crystal  space group  case  measured  theory  remark  highest zone-center phonon [cm⁻¹]
rhombohedral Ru<sub>3</sub>WSi<sub>4</sub>  R3, #146  on the lattice of WRu3Ge4  -  SevenNet-l3i5 (machine-learned potential)  without LO-TO splitting  412
monoclinic MoAs<sub>2</sub> (molybdenum diarsenide)  C2/m, #12  -  -  r2SCAN  without LO-TO splitting  303
Sc2HfCu  P4/mmm  -  -  BEEF-vdW  without LO-TO splitting  181
orthorhombic AlCuAg  Ama2, #40  -  -  PET-MAD-S 1.6 (machine-learned potential)  without LO-TO splitting  301
tetragonal YEu<sub>4</sub>Ba  P4/mmm, #123  -  -  SevenNet-l3i5 (machine-learned potential)  without LO-TO splitting  100
tetragonal AlCuFe  P4/nmm, #129  -  -  PBEsol  without LO-TO splitting  328
AlB2P3  P3m1  -  -  PBEsol  without LO-TO splitting  746
monoclinic SnAl<sub>4</sub>O<sub>8</sub>  C2/m, #12  -  -  MACE-MPA-0 (machine-learned potential)  without LO-TO splitting  806
orthorhombic Au<sub>4</sub>TiMg  Cmmm, #65  -  -  r2SCAN  without LO-TO splitting  257
Pb4SiGe3  P3m1  -2.25% biaxial strain in the (10-10) plane  -  PBEsol  without LO-TO splitting  336
In2S3  Pbcn  -  In2S3 (beta, I41/amd): highest zone-centre phonon 368 cm⁻¹ (300 K, Raman)  PBEsol  without LO-TO splitting  349
rhombohedral AgCaSeI  R-3m, #166  -  -  SevenNet-0+D3(BJ) (machine-learned potential)  without LO-TO splitting  202
TiCu2Al  Fm-3m  +1.5% uniaxial strain along [110]  -  HISS  without LO-TO splitting  309
rhombohedral SnCdNa<sub>2</sub>Cl<sub>6</sub>  R3, #146  -  -  HSE06  without LO-TO splitting  243
trigonal GaAl<sub>2</sub>N<sub>2</sub>As  P3m1, #156  -  -  r2SCAN  without LO-TO splitting  655
cubic Li<sub>2</sub>O (lithium oxide)  Fm-3m, #225  -0.5% uniaxial strain along [001]  unstrained Li2O (antifluorite, Fm-3m): highest zone-centre phonon 520 cm⁻¹ (powder, Raman spectroscopy)  PBEsol  without LO-TO splitting  545
rhombohedral Ni<sub>2</sub>IrGe<sub>4</sub>  R-3m, #166  -  -  MACE-MPA-0 (machine-learned potential)  without LO-TO splitting  232
tetragonal ZnHgTe<sub>2</sub>  I-42d, #122  -  -  r2SCAN  without LO-TO splitting  178
rock-salt indium monotelluride  -  -2.4% biaxial strain in the (111) plane  -  HSE06  doubtful: the k-mesh, or the interpolation on it, may be too coarse; without LO-TO splitting  86
monoclinic Cd<sub>2</sub>SiO<sub>4</sub> (cadmium orthosilicate)  C2/m, #12  -  -  PBEsol  without LO-TO splitting  766
BeAgVO4  I-4  -  -  r²SCAN+D3(BJ)  without LO-TO splitting  907
InGaPSb  R3m  on the lattice of InGaAsSb  -  PET-MAD-S 1.6 (machine-learned potential)  without LO-TO splitting  326
tetragonal Al<sub>3</sub>Ru<sub>4</sub>W  I4/mmm, #139  -  -  HSE06  without LO-TO splitting  384
trigonal Mg<sub>3</sub>Cd<sub>3</sub>S<sub>5</sub>Te  P3m1, #156  -  -  SevenNet-0 (machine-learned potential)  without LO-TO splitting  336
tetragonal Ag<sub>3</sub>Zr<sub>2</sub>  P4/nmm, #129  -2% biaxial strain in the (100) plane  -  PBEsol  without LO-TO splitting  222
CsKGe2F6  Pm  -  -  PET-MAD-S 1.6 (machine-learned potential)  without LO-TO splitting  563
orthorhombic ZnCaSrAs<sub>2</sub>  Cmc2<sub>1</sub>, #36  +1.6% biaxial strain in the (100) plane  -  PBEsol  without LO-TO splitting  248
orthorhombic Y<sub>2</sub>S<sub>3</sub> (yttrium sulfide)  Fddd, #70  -  -  r2SCAN  without LO-TO splitting  330
hexagonal InCl (indium(I) chloride)  P6<sub>3</sub>/mmc, #194  -  -  LDA  without LO-TO splitting  106
tetragonal SnPt<sub>2</sub>Rh  P4/mmm, #123  +2.4% uniaxial strain along [110]  -  PBEsol  without LO-TO splitting  202
rhombohedral RhRbS<sub>2</sub>  R-3m, #166  -  -  r2SCAN  without LO-TO splitting  325
trigonal AlCo<sub>2</sub>Si<sub>2</sub>  P-3m1, #164  -0.75% biaxial strain in the (10-10) plane  -  PET-OMat-S (machine-learned potential)  without LO-TO splitting  436